Calculated properties

Formula	Symmetry	Case	measured	Method	Remark	Result
AuPd3Fe2	P4/mmm	FM ordering	-	r²SCAN	-	N(E) within ~0.4 eV of EF 0.636 states/eV per atom; spin polarization near the Fermi level -59.21 %; maximum local spin moment 3.237 μB
NbAgN2	R-3m	-	-	RPA@r²SCAN	-	E_form -0.31 eV/atom
In2HgSe4	I-4	-	-	PBEsol+D3	-	electron effective mass 0.06 m_e
BaSiN2	I-42d	-	BaSiN2 (Cmce): volume = 15.09 Å³/atom (150 K, diffraction)	PBEsol+D3(BJ)	-	V/N 14.1 A^3/atom
LaScAl2O6	P-3m1	+1% uniaxial strain along [11-20]	-	LAK	-	calculated lowest direct band-gap energy E_dir 4.439 eV
SnCo7	Fm-3m	+1.6% axial strain in the [110] direction	-	LAK	doubtful	V/N 13.0 A^3/atom
VMnIr2	P4/mmm	-	-	GGA-PBEsol	doubtful	E_form -0.43 eV/atom
MgTi3Cu4	R-3m	-	-	GGA-PBEsol	-	frequency of the lowest Γ-point optical mode (negative values denote imaginary frequencies) 89.67 cm^-1